DFT results

r2SCAN+rVV10 run on Zn5Se4S (I-4) finished: volume = 21.8 Å³ per atom
vdW-DF3-opt2 run on AlGa2Te3 (C2/m) finished: volume = 30.7 Å³ per atom
r2SCAN run on LiZrPd6 (P4/mmm) finished: volume = 15.3 Å³ per atom
r2SCAN run on Sr3Ni7N4 (Immm) finished: volume = 15.8 Å³ per atom
r2SCAN+rVV10 run on SnMg3Cs2P4 (P-3m1) finished: volume = 27.5 Å³ per atom
r2SCAN run on calcite-type InBO3 (R-3c) finished: volume = 10.5 Å³ per atom [experiment: volume 10.36 Å³/atom (296 K, diffraction)]
r2SCAN run on BaAu2 (P6/mmm) finished: volume = 28.4 Å³ per atom [experiment: volume 27.44 Å³/atom (diffraction)]
r2SCAN+rVV10 run on La3GaSeBr2 (P4/mmm) finished: volume = 32.4 Å³ per atom
r2SCAN run on Sc3In2Te6 (C2/m) finished: volume = 31.5 Å³ per atom
r2SCAN run on NaTh4Se5 (I4/mmm) finished: volume = 26.0 Å³ per atom
r2SCAN+rVV10 run on Ge3As2Se6 (R-3m) finished: volume = 22.4 Å³ per atom
r2SCAN run on ReSn4Cu7Se4S8 (P1) finished: volume = 21.6 Å³ per atom